First-principles data

We ran r2SCAN meta-GGA on Fe₃CoB₈ (Pm, No. 6) and found that its shear modulus G is 220 GPa and its E-modulus is 535 GPa.
We ran HSE06 hybrid DFT on stannite Cu₂HgSiTe₄ (I4̄2m, No. 121) and found that its theoretical E_gap is 0.85 eV.
When Ti₇MoN₈ (R3̄m, No. 166) is calculated with r2SCAN meta-GGA, the shear modulus G is 188 GPa and the E-modulus is 468 GPa.
When the (111) surface of OsAlSb (Cmce) is calculated with r²SCAN+rVV10, the vacuum work function is 4.54 eV.
We ran r2SCAN meta-GGA on the (101) face of Li₁₁CuMo₆O₂₄ (P1, No. 1) and found that its E_surf is 0.48 J/m².
When the neutral Ag vacancy in TlAgMgCdSe₄ (P4̄2c, No. 112) is calculated with r2SCAN meta-GGA, the M_tot(with vacancy) − M_tot(pristine) is 0.00 μB.
We ran r2SCAN meta-GGA on Co₅ZnAl₄ (P4/mmm, No. 123) and found that its maximum local moment m_max is 0.87 μB, its spontaneous magnetization is 0.00 T, its abs(P(EF)) is 0.00 % and its magnetic energy difference ΔE = E_other − EFM (lowest-energy other order) is -7 meV per magnetic atom.
When CaCdBe₂F₈ (I4̄m2, No. 119) is calculated with r²SCAN+U, scaled to measurement, the r2SCAN+U-derived photon energy of Mn(II) emission is 2.61 eV.
We ran r²SCAN0 on Ba₇Ca₁₆HgBr₄₈ (Cm, No. 8) and found that its volumetric mass density is 3.55 g cm⁻³ and its energy above the lowest-energy combination of other phases is 34 meV atom⁻¹.
We ran r2SCAN meta-GGA on Tl₂MoO₆ (I4₁/acd, No. 142) and found that its volumetric mass density is 7.99 g cm⁻³, its energy above the lowest-energy combination of other phases is 54 meV atom⁻¹ and its atomisation energy per atom is 4.29 eV per atom.
When HoCuO2 (R-3m) is calculated with DD-r²SCANH (remark: 4f levels left out), the theoretical E_gap is 4.53 eV.
We ran HSE06 hybrid DFT on Ni2SiO4 (Pnma) and found that its E_form is -2.12 eV per atom. Measurements on Ni2SiO4 (Pnma) find a formation enthalpy of -1400 kJ/mol (298 K, thermochemical tables).